Computed values

Crystal  Symmetry  Case  Method  Remark  Result  measured
HoSH  P$\bar{6}$m2, hexagonal  fixed HoSeH cell  DFT-LDA  -  electronic density of states near the Fermi level (within about 0.2 eV) 4.556 states/eV per atom; average band velocity magnitude at E$_{F}$ 0.233 10⁵ m/s; spin polarisation near the Fermi level -98.79 %; highest spin moment of any atom 3.803 Bohr magnetons  -
PdSn4  Ccce  +3% uniaxial strain along [100]  MS1  -  electronic density of states near the Fermi level (within about 0.2 eV) 0.387 states/eV per atom  -
Fe$_{6}$GaSi  R$\bar{3}$m, rhombohedral  -  GGA-PBEsol  -  electronic density of states near the Fermi level (within about 0.2 eV) 0.844 states/eV per atom; spin polarisation near the Fermi level -15.28 %; highest spin moment of any atom 2.398 Bohr magnetons  -
ordered Ta$_{0.1}$Nb$_{0.9}$  P4/mmm, tetragonal  ε$_{biax}$ = +1% in the (001) plane  rMS-RPBEl  doubtful: the k-mesh, or the interpolation on it, may be too coarse  electronic density of states near the Fermi level (within about 0.2 eV) 1.609 states/eV per atom  -
CeCoSb$_{2}$  P4/nmm, tetragonal  ε$_{biax}$ = -1.6% in the (110) plane  GGA-PBEsol  -  electronic density of states near the Fermi level (within about 0.2 eV) 0.926 states/eV per atom; spin polarisation near the Fermi level -3.10 %; highest spin moment of any atom 0.978 Bohr magnetons; elastic strain energy 6.682 meV atom⁻¹; mean in-plane normal stress in the tension-positive convention -3.098 GPa  -
cubic Laves phase ScIr$_{2}$  -  fixed UIr$_{2}$ cell  mBEEF  -  electronic density of states near the Fermi level (within about 0.2 eV) 0.701 states/eV per atom  -
PbZnTe2  P3m1  on the lattice of HgZnTe2  MS2  -  electronic density of states near the Fermi level (within about 0.2 eV) 0.135 states/eV per atom  -
TiTlBr$_{6}$  R$\bar{3}$, rhombohedral  fixed TiInBr$_{6}$ cell  optB88-vdW  -  electronic density of states near the Fermi level (within about 0.2 eV) 0.493 states/eV per atom  -
Pd$_{2}$Pt$_{6}$Zr  Imm2, orthorhombic  -  GGA-PBEsol  -  electronic density of states near the Fermi level (within about 0.2 eV) 0.882 states/eV per atom  -
Fe4CoPd3  P4/mmm  -  BEEF-vdW  -  electronic density of states near the Fermi level (within about 0.2 eV) 0.778 states/eV per atom; spin polarisation near the Fermi level -67.36 %; highest spin moment of any atom 2.932 Bohr magnetons  -
Ti$_{6}$CuTe$_{2}$  P$\bar{6}$2m, hexagonal  -  SG4  -  electronic density of states near the Fermi level (within about 0.2 eV) 0.699 states/eV per atom  -
ordered Ta$_{3}$Te$_{1.5}$S$_{0.5}$  Amm2, orthorhombic  -  r2SCAN+rVV10  doubtful  electronic density of states near the Fermi level (within about 0.2 eV) 0.607 states/eV per atom  -
Hf$_{4}$CrN$_{4}$  I4/m, tetragonal  -  BEEF-vdW  -  electronic density of states near the Fermi level (within about 0.2 eV) 0.237 states/eV per atom; spin polarisation near the Fermi level -43.96 %; highest spin moment of any atom 0.356 Bohr magnetons  -
GdCuGe  P6$_{3}$/mmc, hexagonal  -  GGA-PBEsol  -  electronic density of states near the Fermi level (within about 0.2 eV) 0.271 states/eV per atom; spin polarisation near the Fermi level 52.14 %; highest spin moment of any atom 6.803 Bohr magnetons  -
WZrTe$_{4}$  Cmm2, orthorhombic  -  r2SCAN+rVV10  -  electronic density of states near the Fermi level (within about 0.2 eV) 0.460 states/eV per atom  -
MnAl (manganese aluminum)  P4/mmm, tetragonal  under uniaxial strain of +3% in the [110] direction  PBEsol+SOC  -  electronic density of states near the Fermi level (within about 0.2 eV) 0.565 states/eV per atom; highest spin moment of any atom 2.248 Bohr magnetons; largest orbital moment magnitude on any atom 0.032 Bohr magnetons  unstrained MnAl (τ, P4/mmm): ordered moment = 1.94 μB (for Mn)
Sc$_{2}$SbSe  R$\bar{3}$m, rhombohedral  -3.6% biaxial strain parallel to (11$\bar{2}$0), zero out-of-plane strain  r2SCAN-L  -  electronic density of states near the Fermi level (within about 0.2 eV) 0.476 states/eV per atom; average band velocity magnitude at E$_{F}$ 4.908 10⁵ m/s  -
NbPd$_{2}$  Immm, orthorhombic  ε$_{biax}$ = +1.2% in the (001) plane  DFT-LDA  -  electronic density of states near the Fermi level (within about 0.2 eV) 0.641 states/eV per atom; average band velocity magnitude at E$_{F}$ 5.250 10⁵ m/s  -
IrRu$_{5}$  Cmmm, orthorhombic  -3% biaxial strain parallel to (001), zero out-of-plane strain  DFT-LDA  -  electronic density of states near the Fermi level (within about 0.2 eV) 0.921 states/eV per atom  -
CrB-type niobium monoboride  Cmcm, orthorhombic  -  DFT-LDA  -  electronic density of states near the Fermi level (within about 0.2 eV) 0.246 states/eV per atom; average band velocity magnitude at E$_{F}$ 5.840 10⁵ m/s  -
α-Sr$_{2}$VO$_{4}$  I4/mmm, tetragonal  ε$_{biax}$ = -0.5% in the (100) plane  OFR2  -  electronic density of states near the Fermi level (within about 0.2 eV) 0.317 states/eV per atom; spin polarisation near the Fermi level 85.04 %; highest spin moment of any atom 0.847 Bohr magnetons  -
Pd4SnSb  P4mm  on the lattice of Ag4SnSb  OFR2  -  electronic density of states near the Fermi level (within about 0.2 eV) 0.512 states/eV per atom  -
L21 MnCo$_{2}$Ge  -  -  GGA-PBEsol  -  electronic density of states near the Fermi level (within about 0.2 eV) 0.316 states/eV per atom; average band velocity magnitude at E$_{F}$ 5.079 10⁵ m/s; spin polarisation near the Fermi level 97.00 %; highest spin moment of any atom 2.993 Bohr magnetons  ordered moment = 3.25 μB (for Mn, XMCD)
Ag$_{2}$CuS$_{2}$  P2$_{1}$/c, monoclinic  -  vdW-DF  -  electronic density of states near the Fermi level (within about 0.2 eV) 0.455 states/eV per atom  -
Ag$_{3}$InSn$_{3}$Bi  Pmm2, orthorhombic  -  rMGGAC  -  electronic density of states near the Fermi level (within about 0.2 eV) 0.415 states/eV per atom  -
Pd$_{2}$NiSi$_{2}$  P3m1, trigonal  -  DFT-LDA  -  electronic density of states near the Fermi level (within about 0.2 eV) 0.674 states/eV per atom  -
D019 Ni$_{3}$Sn  -  ε = +2% along [0001], all other strain components zero  r2SCAN meta-GGA  -  electronic density of states near the Fermi level (within about 0.2 eV) 0.616 states/eV per atom; elastic strain energy 4.695 meV atom⁻¹; uniaxial stress (tension positive) 6.061 GPa  -
perovskite-type YRh3B  Pm-3m  -  GGA-PBEsol  -  electronic density of states near the Fermi level (within about 0.2 eV) 0.685 states/eV per atom  -
Mo2Co  I4/mcm  -  HSE12+SOC  -  electronic density of states near the Fermi level (within about 0.2 eV) 0.555 states/eV per atom  -
HfNb$_{2}$Si$_{2}$C$_{5}$  R3m, rhombohedral  ε$_{biax}$ = -4.5% in the (0001) plane  HSE06 hybrid DFT  -  electronic density of states near the Fermi level (within about 0.2 eV) 0.277 states/eV per atom  -
CrC (chromium monocarbide)  I4$_{1}$/amd, tetragonal  -  TASK  -  electronic density of states near the Fermi level (within about 0.2 eV) 0.526 states/eV per atom  -
Pd$_{4}$AuCuSn$_{4}$  Pm, monoclinic  -  WC  -  electronic density of states near the Fermi level (within about 0.2 eV) 0.359 states/eV per atom  -